At the evGW0@r²SCAN level, CuGa2AsSeS [C2221] shows a calculated energy gap of 0.69 eV.

According to GW (G₀W₀@PBEsol), scandium niobium oxide (ScNbO4) [I41/a] has a calculated energy gap of 5.04 eV. Experimentally, ScNbO4 (monoclinic wolframite-type, P2/c) has a band gap of 4.8 eV (powder, UV-vis diffuse reflectance).